At the r²SCAN level, trigonal ZnY₃Mg₂ (P3̄m1) shows a ρλ product along [001] of 13.74 10⁻¹⁶ Ω m².

According to HSE06, rhombohedral Ag₂In₂AuSb (R3̄m) has a computed VBM–CBM gap of 0.0 eV.

According to SevenNet-l3i5 (machine-learned potential), In2S3 (Imm2) (+2% uniaxial strain along [100]) has a strain energy per atom of 1.750 meV atom⁻¹ and a uniaxial stress (tension positive) of 0.988 GPa.

At the rSCAN level, L10 PdMn (P4/mmm) (+3% uniaxial strain along [001]) shows a net magnetization of 0.0 μ_B/atom.

At the HSE06 level, rhombohedral Ba₄As₂HBr (R3̄m) (+1.5% biaxial strain in the (0001) plane) shows a computed VBM–CBM gap of 2.0 eV.

At the PET-OMAD-S (machine-learned potential) level, cubic ordered Ba₀.₅Sr₀.₅Mg₂ (F4̄3m) shows a VRH shear modulus G of 10.91 GPa, an E_VRH of 28.05 GPa, an elastic stiffness constant C11 of 33.99 GPa, an elastic stiffness constant C12 of 15.73 GPa, an elastic stiffness constant C44 of 12.29 GPa and a ν_VRH of 0.286.

According to PBE0, tetragonal NbGdO₄ (I4₁/amd) (on the lattice of GdVO4) has a computed VBM–CBM gap of 6.6 eV. As measured, unstrained NbGdO4 (monoclinic fergusonite, C2/c) has a band gap of 4.93 eV (powder, UV-vis diffuse reflectance).

At the HSE06 level, tetragonal Sr₂GeO₄ (I4/mmm) (+1% biaxial strain in the (001) plane) shows a computed minimum direct band gap of 4.924 eV.

At the r²SCAN level, V3C2N (C2/m) shows a density of states N(E) averaged over approximately EF ± 0.4 eV of 0.612 states/eV per atom and a frequency of the highest optical mode at Γ in the computed cell of 731.9 cm^-1.

At the revPBE0 level, RbAlSi (P63/mmc) (on the lattice of KAlSi) shows a computed minimum direct band gap of 1.741 eV.

According to PBEsol, tetragonal GaCd₂CuSe₄ (I4̄) (-3.6% biaxial strain in the (110) plane) has a strain energy per atom of 19.11 meV atom⁻¹ and an average of the two in-plane principal stresses (tension taken as positive) of -3.442 GPa.

At the PET-OMAD-S (machine-learned potential) level, rhombohedral ordered Ge₀.₄Sn₀.₆ (R3m) shows an atomic volume of 30 A^3/atom.

At the vdW-DF2 level, rhombohedral In₂Al₃AsBi₄ (R3m) shows an atomic volume of 37 A^3/atom.

According to WC, Al4AsP3 (P3m1) (remark: doubtful: it includes the strain energy of another functional's geometry) has a ΔHf of -0.6 eV atom⁻¹.

At the PBEsol level, RbAgZnS2 (C2/c) shows an atomic volume of 23 A^3/atom.

At the r²SCAN level, monoclinic Na₂CN₂ (C2/m) shows a ΔHf of -0.6 eV atom⁻¹.

At the r²SCAN level, orthorhombic Hg₂BeS₃ (Imm2) shows a ΔHf of -0.5 eV atom⁻¹.

According to PBEsol, Y2Pt3AuAl2 (P3m1) has a bulk modulus of 136 GPa.

At the r²SCAN level, Ba4PoTe3 (Pm-3m) (+0.8% biaxial strain in the (001) plane) shows a strain energy per atom of 1.356 meV atom⁻¹ and an average of the two in-plane principal stresses (tension taken as positive) of 0.592 GPa.

According to HISS, InAl3P4 (Pmm2) (on the lattice of InAl3As4) has a lowest q = 0 optical phonon frequency ν_opt (minus sign if imaginary) of 96.21 cm^-1.

At the WC level, tetragonal Ga₂Fe₂La (I4/mmm) (remark: doubtful: it includes the strain energy of another functional's geometry) shows a ΔHf of -0.2 eV atom⁻¹.

At the HSE06 level, orthorhombic La₄Se₃O₄ (Amm2) (-0.8% biaxial strain in the (010) plane) shows a computed minimum direct band gap of 2.019 eV. In the lab, unstrained La4Se3O4 (Amm2) shows an optical gap of 1.9 eV (roughly, at an unstated temperature, by diffuse reflectance).

At the RS-DDH+SOC level, monoclinic MgSb₂F₈ (C2/m) shows a computed VBM–CBM gap of 7.9 eV.

According to r²SCAN, monoclinic In₄N₃P (Pm) has an average distance from the In site to the atoms in its nearest-neighbour shell of 2.205 Å.

According to r2SCAN+D3(BJ), tetragonal Hf₃Te₂ (I4/mmm) (+0.75% biaxial strain in the (001) plane) has an atomic volume of 25 A^3/atom.

According to r²SCAN, tetragonal ZnAg₂GeTe₄ (I4̄2m) has a lowest q = 0 optical phonon frequency ν_opt (minus sign if imaginary) of 33.71 cm^-1.

At the r²SCAN level, cubic InPdPtSc (F4̄3m) shows an atomic volume of 17 A^3/atom.

According to HSE06, triclinic ordered Si₀.₅Sn₀.₁₂₅Ge₀.₃₇₅ (P1) has a frequency of the highest optical mode at Γ in the computed cell of 496.7 cm^-1 and a mixing enthalpy with respect to C2/c SiGe and C2/c SiSn of 16.66 meV atom⁻¹.

According to GFN1-xTB (tight binding), trigonal ordered In₀.₂₅Ga₀.₇₅P (P3m1) has an atomic volume of 23 A^3/atom.

At the SCAN+rVV10 level, orthorhombic MoNb₄N₅ (Amm2) shows a computed VBM–CBM gap of 0.0 eV.

At the r²SCAN level, tetragonal Ag₄O₃ (I4₁/amd) shows a ΔHf of -0.1 eV atom⁻¹.

According to PBEsol, La2O2Te (I4/mmm) (+2.25% uniaxial strain along [110], other dimensions held) has a strain energy per atom of 4.783 meV atom⁻¹ and a uniaxial stress (tension positive) of 3.252 GPa.